{"compound": "Y2SnSe4", "space_group": "C2/m", "method": "HSE06+SOC", "undoped electrical conductivity over relaxation time at 600 K [×10¹⁸ per Ω m s]": 6.2e-05, "undoped electrical conductivity over relaxation time at 900 K [×10¹⁸ per Ω m s]": 0.0054}
{"compound": "Ba2P7Cl", "space_group": "P2_1/m", "method": "r²SCAN+rVV10", "cell volume per atom [Å³/atom]": 25.2, "experimental value": "volume 25.27 Å³/atom (diffraction)"}
{"compound": "Ge3Si13", "space_group": "P1", "method": "DFT-r2SCAN", "remark": "signs depend on the cell's orientation", "piezo constant e11 [C/m²]": 0.00, "piezo constant e12 [C/m²]": 0.00, "piezo constant e13 [C/m²]": 0.00, "piezo constant e14 [C/m²]": 0.00, "piezo constant e15 [C/m²]": 0.00, "piezo constant e16 [C/m²]": 0.00}
{"compound": "ScTaSi2O8", "space_group": "I-4m2", "system": "at 300 K", "method": "DFT-r2SCAN", "median mean free path (MFP) of heat-conducting phonons [nm]": 54, "κ-weighted median phonon speed [km s⁻¹]": 4.0, "median lifetime of heat-carrying phonons [ps]": 12}
{"compound": "BiTiTaO6", "space_group": "P-31c", "method": "DFT-HSE06", "high-frequency dielectric constant ε∞": 5.33, "index of refraction (n)": 2.31, "birefringence": 0.091, "R (below Eg)": 0.156, "optical polarizability [Å³ per formula unit]": 16.4}
{"compound": "Ca4LaO(BO3)3", "space_group": "Cm", "system": "holes", "method": "r²SCAN+SOC", "Seebeck coefficient at room temperature and a carrier concentration of 1e+18 cm⁻³ [μV/K]": 607, "Seebeck coefficient at room temperature and a carrier concentration of 1e+19 cm⁻³ [μV/K]": 409, "Seebeck coefficient at room temperature and a carrier concentration of 1e+20 cm⁻³ [μV/K]": 218, "Seebeck coefficient at room temperature and a carrier concentration of 1e+21 cm⁻³ [μV/K]": 69}
{"compound": "Zr2ON2", "space_group": "P1", "method": "DFT-r2SCAN", "remark": "signs depend on the cell's orientation", "piezoelectric coefficient d31 [pC/N]": -0.4, "piezoelectric coefficient d32 [pC/N]": 0.4, "piezoelectric coefficient d33 [pC/N]": -0.1, "piezoelectric coefficient d34 [pC/N]": 0.8, "piezoelectric coefficient d35 [pC/N]": 0.7, "piezoelectric coefficient d36 [pC/N]": 0.3}
{"compound": "Lu2Ta2O7", "space_group": "Fd-3m", "system": "electrons", "method": "HSE06+SOC", "Seebeck coefficient at room temperature and a carrier concentration of 1e+18 cm⁻³ [μV/K]": 40, "Seebeck coefficient at room temperature and a carrier concentration of 1e+19 cm⁻³ [μV/K]": 33, "Seebeck coefficient at room temperature and a carrier concentration of 1e+20 cm⁻³ [μV/K]": -52, "Seebeck coefficient at room temperature and a carrier concentration of 1e+21 cm⁻³ [μV/K]": -58}
{"compound": "Cu2HgSiTe3S", "space_group": "Cm", "system": "evaluated at temperature T = 300 K", "method": "r²SCAN+rVV10", "frequency below which phonons contribute 50% of κL [1/cm]": 25, "frequency below which phonons contribute 90% of κL [1/cm]": 81}
{"compound": "Tb2Ti2O5S2", "space_group": "I4/mmm", "method": "DFT-r2SCAN", "high-frequency dielectric constant ε∞": 6.19, "ionic part of the relative permittivity": 29.7, "index of refraction (n)": 2.49, "birefringence": 0.027, "R (below Eg)": 0.182, "optical polarizability [Å³ per formula unit]": 24.8}
{"compound": "PrTbYb2S6", "space_group": "P2_1/m", "system": "evaluated at temperature T = 300 K", "method": "r²SCAN+rVV10", "κL,a [W/m-K]": 3.4, "b-axis lattice thermal conductivity [W/m-K]": 5.7, "lattice thermal conductivity κl in the c direction [W/m-K]": 4.1}
{"compound": "BeZnGe2As4", "space_group": "I-42m", "system": "electrons", "method": "HSE06+SOC", "Seebeck coefficient at 900 K and a carrier concentration of 1e+18 cm⁻³ [μV/K]": -181, "Seebeck coefficient at 900 K and a carrier concentration of 1e+19 cm⁻³ [μV/K]": -243, "Seebeck coefficient at 900 K and a carrier concentration of 1e+20 cm⁻³ [μV/K]": -116}